Task: estimate the HSE06 hybrid DFT result for the zirconium gold antimonide ZrAu5Sb (space group P4/mmm, No. 123) (remark: without LO-TO splitting).
Answer: highest zone-center phonon 175 cm-1

Q: What does PET-OMAD-S (machine-learned potential) give for the niobium molybdenum aluminum carbide Nb3MoAl2C2 (space group P3m1, No. 156) (remark: without LO-TO splitting)?
A: The highest zone-center phonon is 656 cm-1.

Task: estimate the DFT (PBEsol) result for the Hf-Au-Ni compound Hf2AuNi (space group Amm2, No. 38) (remark: without LO-TO splitting).
Answer: highest zone-center phonon 180 cm-1

Q: What does DFT-LDA give for the barium copper aluminum silicide BaCuAlSi2 (space group I-4m2, No. 119) (+1.6% [001] uniaxial strain) (remark: without LO-TO splitting)?
A: The highest zone-center phonon is 365 cm-1.

Q: What does rVV10 give for ditin trioxide (space group R-3, No. 148) (remark: without LO-TO splitting)?
A: The highest zone-center phonon is 587 cm-1.

Task: estimate the DFT (PBEsol) result for GaPV2O8 (space group C2/m, No. 12) (remark: without LO-TO splitting).
Answer: highest zone-center phonon 866 cm-1

Task: estimate the HSE06+D3 result for MgAl2Se4 (space group R-3m) (remark: without LO-TO splitting).
Answer: highest zone-center phonon 486 cm-1

Task: estimate the r²SCAN+D3(BJ) result for TeSe2 (space group C2, No. 5) (remark: without LO-TO splitting).
Answer: highest zone-center phonon 199 cm-1

Q: What does rigid-ion Morse (force field) give for Ca2SiO4 (space group P21/m) (remark: doubtful; without LO-TO splitting)?
A: The highest zone-center phonon is 918 cm-1.

Task: estimate the DFT (PBEsol) result for the calcium zirconium lead oxide CaZrPbO5 (space group P-1, No. 2) (remark: without LO-TO splitting).
Answer: highest zone-center phonon 686 cm-1

Task: estimate the r2SCAN meta-GGA result for ordered Hf0.5Ti1.5SiC3 (space group P3m1, No. 156) (remark: without LO-TO splitting).
Answer: highest zone-center phonon 812 cm-1

Q: What does r²SCAN+D3(BJ) give for CuC2NH2Br (space group P-1) (-2.4% biaxial strain in the (010) plane) (remark: without LO-TO splitting)?
A: The highest zone-center phonon is 3193 cm-1.

Task: estimate the r2SCAN meta-GGA result for L10 VPt (+4.5% biaxial strain in (100), no Poisson relaxation) (remark: without LO-TO splitting).
Answer: highest zone-center phonon 162 cm-1

Task: estimate the PET-OMat-S (machine-learned potential) result for the vanadium molybdenum oxide V3MoO6 (space group R3, No. 146) (remark: without LO-TO splitting).
Answer: highest zone-center phonon 646 cm-1

Task: estimate the r2SCAN meta-GGA result for Mg2CdZnTe4 (space group P-4m2) (at 1.5 GPa) (remark: without LO-TO splitting).
Answer: highest zone-center phonon 301 cm-1

Task: estimate the DFT (PBEsol) result for the Ti-Ir-Zn compound Ti4IrZn (space group P4/mmm, No. 123) (remark: without LO-TO splitting).
Answer: highest zone-center phonon 332 cm-1

Task: estimate the GFN1-xTB (tight binding) result for Sn3Ge5 (space group Cm) (+3% biaxial strain in the (001) plane) (remark: without LO-TO splitting).
Answer: highest zone-center phonon 235 cm-1

Q: What does DFT (PBEsol) give for the Y-Cu-In compound YCuIn (space group P63/mmc, No. 194) (remark: without LO-TO splitting)?
A: The highest zone-center phonon is 193 cm-1.

Task: estimate the HSE06 hybrid DFT result for Al5N4P (space group Imm2, No. 44) (remark: without LO-TO splitting).
Answer: highest zone-center phonon 792 cm-1

Task: estimate the HSE06 hybrid DFT result for Li2InGaO4 (space group I-4) (remark: without LO-TO splitting).
Answer: highest zone-center phonon 675 cm-1

Task: estimate the DFT (PBEsol) result for MgLaCuGa2 (space group I-4m2) (remark: without LO-TO splitting).
Answer: highest zone-center phonon 281 cm-1

Q: What does PET-OMat-S (machine-learned potential) give for NbPdGeSi (space group Pmn21, No. 31) (remark: without LO-TO splitting)?
A: The highest zone-center phonon is 373 cm-1.

Task: estimate the HSE06 hybrid DFT result for the Li-Ru-Pd-In compound LiRuPdIn (space group F-43m, No. 216) (remark: without LO-TO splitting).
Answer: highest zone-center phonon 375 cm-1

Task: estimate the DFT (PBEsol) result for the yttrium indium selenide YInSe2 (space group R3m, No. 160) (remark: without LO-TO splitting).
Answer: highest zone-center phonon 197 cm-1

Task: estimate the HSE06 hybrid DFT result for GeCu2O4 (space group Fddd, No. 70) (remark: without LO-TO splitting).
Answer: highest zone-center phonon 814 cm-1

Task: estimate the r2SCAN meta-GGA result for zinc-blende Si0.5Ge0.5 (space group F-43m, No. 216) (P = 4.5 GPa) (remark: without LO-TO splitting).
Answer: highest zone-center phonon 436 cm-1
Experimentally, Si0.5Ge0.5 (diamond-type random alloy, Fd-3m) has a highest zone-centre phonon of 490 cm⁻¹ (film, 300 K, Raman scattering).

Task: estimate the r²SCAN+D3(BJ) result for beta-selenious anhydride (space group Pmc21, No. 26) (-0.8% isotropic strain within the (001) plane) (remark: without LO-TO splitting).
Answer: highest zone-center phonon 932 cm-1

Task: estimate the PET-MAD-S 1.6 (machine-learned potential) result for Cs2RbAsF6 (space group Fm-3m, No. 225) (+1.6% [110] uniaxial strain) (remark: without LO-TO splitting).
Answer: highest zone-center phonon 457 cm-1

Task: estimate the r2SCAN meta-GGA result for the V-Pd-Au compound VPd3Au2 (space group Cmmm, No. 65) (using the TiPd3Au2 cell parameters) (remark: without LO-TO splitting).
Answer: highest zone-center phonon 204 cm-1

Task: estimate the DFT-LDA result for La3CoSn (space group Pm-3m) (remark: without LO-TO splitting).
Answer: highest zone-center phonon 152 cm-1

Q: What does r2SCAN meta-GGA give for In4NP2As (space group Cm, No. 8) (remark: without LO-TO splitting)?
A: The highest zone-center phonon is 497 cm-1.

Q: What does DFT (PBEsol) give for the Cu-Au-Ag-In compound CuAuAgIn (space group P42/mmc, No. 131) (remark: without LO-TO splitting)?
A: The highest zone-center phonon is 168 cm-1.